MnNi2 in I41/amd by r2SCAN → G 85 GPa, Young's modulus of elasticity 220 GPa
chalcopyrite magnesium silicon arsenide, light: 450, lifetime: 1, gap: HSE06, bands: semilocal by HSE06, with r2SCAN's spin-orbit correction → theoretical absorber band gap in the cell 1.77 eV [expt.: band gap = 1.83 eV]
Li3BP2O8 in P-1, (10-1) face by r2SCAN → ionization potential (IP) 6.85 eV
Ca3Pd4Si4 in Immm by r2SCAN → compression modulus 102 GPa
aluminum selenide in Cc, (201) face by r2SCAN → surface energy σ 0.41 J/m^2
tantalum monoboride in Cmcm by PBEsol → average volume per atom 11.1 Å3/atom [expt.: volume = 11.21 Å³/atom (diffraction)]
PbSiF6 in R-3 by the RPA on formation and cohesion (on r2SCAN's orbitals) → formation energy from exact exchange plus RPA correlation (EXX+RPA) -3.05 eV per atom, RPA cohesive energy 4.53 eV per atom
FeCo2Sn3 in Pmma, (212) face by r2SCAN → E_vac − EF 4.43 eV
Ca2YMn3O9 in Pnma by r2SCAN+U → average volume per atom 10.7 Å3/atom
SrB4O6F2 in P-1 by r2SCAN → G 24 GPa, Young's modulus of elasticity 56 GPa
Gd3CuO6 in P-1 by r2SCAN+U+rVV10 → formation energy from the elements -3.03 eV per atom
NiAs-type scandium monotelluride in P6_3/mmc, (10-10) face by r2SCAN → E_vac − EF 3.72 eV
Zr5Si3H in P6_3/mcm by r2SCAN → calculated density 5.85 g/cc, cohesive energy per atom 5.80 eV per atom, density of states at the Fermi level 0.573 per eV per atom
CaAgBi in P63mc by r2SCAN → formation energy from the elements -0.65 eV per atom
Ti2PdCu2 in Immm, (110) face by r2SCAN → E_vac − EF 4.20 eV
ScAg2 in I4/mmm by r2SCAN → G 40 GPa, Young's modulus of elasticity 106 GPa